Calculated properties

Q: What does HSE06@PBE give for a two-dimensional (2D) nanosheet of PbSe (Cmcm) (1 monolayer)?
A: The electron affinity is 3.0 eV.
Experimentally, PbSe (Fm-3m) has an electron affinity of 4.2 eV.

Task: estimate the LAK result for the (100) surface of Y2Si3N4O3 (P-421m) (7.6 Å film).
Answer: electron affinity 2.7 eV

Q: What does DFT-PBE give for the (010) surface of Ba2CuO3 (Immm) (8.2 Å film)?
A: The electron affinity is 2.4 eV.

Task: estimate the DFT-PBEsol result for the (11-20) surface of InGaAlSb3 (P3m1) (6.6 Å film).
Answer: electron affinity 4.7 eV

Q: What does r2SCAN+D3(BJ)-ATM give for a (010)-oriented surface of NbVO$_5$ (Cm) (slab thickness = 3.7 Å)?
A: The electron affinity is 4.5 eV.

Task: estimate the DFT-PBEsol result for O substituting for P in a sheet of BP (1 in 16).
Answer: electron affinity 4.2 eV

Q: What does PBE0@PBE give for a (11$\bar{2}$0)-oriented surface of Cd$_2$SeTe (P3m1) (slab thickness = 4.5 Å)?
A: The electron affinity is 3.0 eV.

Q: What does PBEsol+D3(BJ) give for a two-dimensional (2D) nanosheet of BiSbTe$_3$ (P2/m) (1 monolayer)?
A: The electron affinity is 4.4 eV.

Task: estimate the DFT-PBEsol result for a (11$\bar{2}$0)-oriented surface of wurtzite AlN (slab thickness = 7.8 Å).
Answer: electron affinity 3.0 eV
In experiments on AlN (wurtzite, P63mc), the electron affinity is 1.9 eV (298 K).

Task: estimate the DFT (LDA) result for a two-dimensional (2D) nanosheet of orthorhombic GeSe (3 layers thick).
Answer: electron affinity 3.9 eV
Experimentally, GeSe (Pnma) has an electron affinity of 4.27 eV (ionisation energy less the band gap).

Task: estimate the DFT-PBEsol result for a (010)-oriented surface of SnSiO$_4$ (Cmmm) (slab thickness = 6.4 Å).
Answer: electron affinity 5.9 eV

Task: estimate the DFT-PBEsol result for a two-dimensional (2D) nanosheet of MoSSe (remark: doubtful).
Answer: electron affinity 3.9 eV

Q: What does DFT-PBE give for a (100)-oriented surface of Ag$_2$S (Cmcm) (slab thickness = 6.9 Å)?
A: The electron affinity is 3.9 eV.
In experiments on Ag2S (P21/c), the electron affinity is 3.66 eV.

Task: estimate the DFT-PBEsol result for a (11$\bar{2}$0)-oriented surface of CdGeN$_2$ (P3m1) (slab thickness = 4.9 Å).
Answer: electron affinity 5.1 eV

Task: estimate the PBE+D3(BJ) result for a (010)-oriented surface of GaAl$_3$As$_3$Sb (Cm) (slab thickness = 10.2 Å).
Answer: electron affinity 4.5 eV

Task: estimate the DFT-HSE06 result for a (11$\bar{2}$0)-oriented surface of Mg$_3$ZnO$_4$ (R$\bar{3}$m) (slab thickness = 4.5 Å).
Answer: electron affinity 3.2 eV

Task: estimate the DFT (LDA) result for the (10-10) surface of CsCdBr3 (P63/mmc) (19.8 Å film).
Answer: electron affinity 3.2 eV

Q: What does WC give for a (110)-oriented surface of c-BN (slab thickness = 5.1 Å)?
A: The electron affinity is 3.9 eV.
In experiments on BN (cubic, F-43m), the electron affinity is -0.3 eV.

Task: estimate the DFT-HSE06 result for a (10$\bar{1}$0)-oriented surface of hexagonal LaCl$_3$ (slab thickness = 13.2 Å).
Answer: electron affinity 2.8 eV

Task: estimate the DFT-r2SCAN result for a two-dimensional (2D) nanosheet of Hf$_2$Zr$_2$S$_5$Se$_3$ (Cm) (1 monolayer).
Answer: electron affinity 5.3 eV

Q: What does DFT-PBE give for a (11$\bar{2}$0)-oriented surface of GaAlBi$_2$ (P3m1) (slab thickness = 11.2 Å)?
A: The electron affinity is 3.9 eV.

Task: estimate the DFT-PBE result for a (100)-oriented surface of LiAg$_3$Cl$_4$ (C2/m) (slab thickness = 12.8 Å).
Answer: electron affinity 4.3 eV

Task: estimate the TPSS result for the (010) surface of Li5AlO4 (Pmmn) (6.4 Å film).
Answer: electron affinity 1.4 eV

Task: estimate the DFT-PBEsol result for a (11$\bar{2}$0)-oriented surface of Mg$_3$ZnS$_4$ (R$\bar{3}$m) (slab thickness = 7.3 Å).
Answer: electron affinity 3.6 eV